First-principles data

Calculations on cubic LaFeO3 [Pm-3m] (at 4 GPa) with PBE (remark: doubtful) yield a net magnetic moment of 0.53 μB/atom. As measured, LaFeO3 (orthorhombic perovskite, Pnma) at ambient pressure has a saturation moment per atom of 0.0088 μB (single crystal, in a saturating field, weak ferromagnetic moment of canted antiferromagnet).
With r2SCAN, we obtain for monoclinic V6PbO15 [Cm, monoclinic] a largest spin moment on one atom of 0.860 μB.
Calculations on rhombohedral AuBiPI [R3m, rhombohedral] with PBEsol yield a density of states within about 0.2 eV of the Fermi level of 0.141 states/eV per atom.
Calculations on monoclinic Na2CaSnO4 [C2/m, monoclinic] (biaxial ε∥ = -1.6%, (010) plane) with LDA yield a calculated smallest direct gap of 2.155 eV.
With PBE, we obtain for tetragonal CuCo4Ni3 [P-4m2, tetragonal] a formation energy of 0.05 eV/atom.
Calculations on monoclinic MnFe2Ni3P2 [C2, monoclinic] with PBE yield a volume of 11.2 Å³/atom.
Calculations on rhombohedral PbCdSSe [R3m, rhombohedral] (at a pressure of 2 GPa) with PBEsol yield a mean electron effective mass of 0.21 m_e.
With r2SCAN, we obtain for trigonal WMo2N3 [P-3m1, trigonal] (uniaxial strain ε = -1% along [0001]) a mean transverse strain of 0.289 %.
With WC, we obtain for fluorite-type germanium dioxide a volume of 9.3 Å³/atom. In experiments on GeO2 (P42/mnm), the volume is 9.21 Å³/atom (diffraction).
With rev-vdW-DF2, we obtain for trigonal WMo3SeTe7 [P3m1, trigonal] (uniaxial strain ε = +1.5% along [11-20]) a volume of 24.9 Å³/atom.
Calculations on Co2NBr [P3m1] with AM05 yield a net magnetic moment of 0.28 μB/atom.
Calculations on rock-salt PbSe [Fm-3m] with SevenNet-0 (machine-learned potential) yield a volume of 30.1 Å³/atom. Measurements on it find a volume of 28.45 Å³/atom (120 K, diffraction).
With PET-MAD-S 1.6 (machine-learned potential), we obtain for In2GaAl2Sb5 [R3m] a formation energy of -0.23 eV/atom.
Calculations on TiVFe2 [P4/mmm] (+3.6% uniaxial strain along [001]) with LDA yield a net magnetic moment of 0.12 μB/atom.
Calculations on rhombohedral ScInO3 [R32, rhombohedral] with PBE yield a calculated band gap of 2.76 eV.
With PBE, we obtain for tetragonal ordered Hf0.5Zr0.5O2 [I41/a, tetragonal] (uniaxial strain ε = +0.5% along [001]) a mean transverse strain of -0.047 %.
Calculations on tetragonal Ga2Al2PSb3 [P-4m2, tetragonal] with PBEsol yield a shear modulus (Hill average) of 32.43 GPa, a Young's modulus (Hill average) of 82.05 GPa, an elastic constant C11 of 107.0 GPa, an elastic constant C12 of 23.35 GPa and an elastic constant C13 of 43.03 GPa.
With PBE, we obtain for B2 ruthenium aluminide (biaxial ε∥ = -3%, (001) plane) a density of states within about 0.2 eV of the Fermi level of 0.756 states/eV per atom, a mean Fermi velocity of 5.668 10⁵ m/s, an energy relative to the unstrained cell of 26.47 meV/atom and a mean in-plane stress, positive in tension of -10.68 GPa.
With PBEsol, we obtain for AlInGa2O6 [R3] a volume of 10.1 Å³/atom.
With rev-vdW-DF2, we obtain for Zn2GeTe3 [P3m1] a volume of 31.7 Å³/atom.
With PBEsol, we obtain for PdP2 [C2/c] (remark: doubtful: the gap is so narrow that the bands may be inverted) a mean electron effective mass of 0.14 m_e.
With PBEsol, we obtain for cubic MoFe2Al [Fm-3m, cubic] a density of 8.065 g/cm³, a mean distance to the nearest neighbour of 2.503 Å, a lattice constant a of 5.781 Å and a mean distance from the Mo site to its 8 nearest neighbours of 2.503 Å.
Calculations on cubic Mg4VN4 [P-43m, cubic] (+2.4% biaxial strain parallel to (001), zero out-of-plane strain) with r2SCAN+rVV10 yield a net magnetic moment of 0.11 μB/atom.
With SevenNet-l3i5 (machine-learned potential), we obtain for trigonal ZrTaNb2N4 [P3m1, trigonal] a shear modulus (Hill average) of 146.7 GPa, a Young's modulus (Hill average) of 380.9 GPa, an elastic constant C11 of 516.1 GPa, an elastic constant C12 of 223.0 GPa, an elastic constant C13 of 214.4 GPa and an elastic constant C33 of 499.4 GPa.